Calculated properties

Q: What does WC give for ZnNi3N (Pm-3m, #221) (on the lattice of Ni3ZnC)?
A: The magnetic moment is 0.00 μB per atom.

Q: What does DFT-LDA give for a two-dimensional crystal of TiPbBr6?
A: The electron effective mass is 2.85 electron masses.

Q: What does GLLB-SC give for TiZrBa2O6 (P4/mmm, #123) (+1% uniaxial strain along [001])?
A: The theoretical smallest direct gap is 4.543 eV.

Q: What does GGA-PBEsol give for a two-dimensional crystal of VPO3 (remark: doubtful)?
A: The electron affinity is 4.85 eV.

Q: What does DFT-LDA give for SiSSe (P3m1, #156)?
A: The volume is 19.0 Å³ per atom.

Q: What does PET-OMat-S (machine-learned potential) give for Au3Ag3Sb2 (R3m, #160)?
A: The lowest optical phonon at the zone centre (negative if imaginary) is -36.79 cm⁻¹.

Task: estimate the GGA-PBE result for CoZrScGe4 (Cmcm, #63).
Answer: lattice constant a 3.842 Å, lattice constant b 32.93 Å and lattice constant c 3.822 Å

Task: estimate the GGA-PBEsol result for Co3ZrB2 (P6/mmm, #191) (+1% uniaxial strain along [11-20]).
Answer: theoretical band gap 0.00 eV

Task: estimate the r2SCAN meta-GGA result for Ti3Ni3Al2 (Pm) (+2% uniaxial strain along [001], other dimensions held).
Answer: density of states within about 0.2 eV of the Fermi level 0.833 states/eV per atom

Task: estimate the GGA-PBE result for WHfSe5 (I4mm, #107).
Answer: lattice constant a 6.844 Å, lattice constant c 12.16 Å, density 4.416 g/cm³, mean distance to the nearest neighbour 2.421 Å, shortest distance from W to its first shell of neighbours 2.351 Å and longest distance from W to its first shell of neighbours 2.438 Å

Task: estimate the PET-OMat-S (machine-learned potential) result for Rb2WCl6 (Fm-3m) (remark: without LO-TO splitting).
Answer: highest zone-center phonon 329 cm⁻¹
As measured, it has a highest zone-centre phonon of 348 cm⁻¹ (powder, Raman).

Task: estimate the PET-OMAD-S (machine-learned potential) result for HfWZrC3 (P3m1, #156).
Answer: volume 11.6 Å³ per atom

Q: What does GGA-PBEsol give for diamond (carbon) (+3.6% biaxial strain in the (001) plane)?
A: The volume is 6.0 Å³ per atom.
In experiments on unstrained C (Fd-3m), the volume is 5.67 Å³/atom (293 K, diffraction).

Task: estimate the PBE+D3(BJ) result for ordered GaTe0.25Se0.75 (P3m1, #156).
Answer: volume 25.9 Å³ per atom

Task: estimate the r2SCAN+rVV10 result for AlGa4P2As3 (R3m, #160) (remark: doubtful: it includes the strain energy of another functional's geometry).
Answer: formation energy -0.49 eV per atom

Task: estimate the SCAN result for Zr2SrPbO6 (P4/mmm, #123) (remark: doubtful).
Answer: hole mass (harmonic mean over directions) 1.509 m_e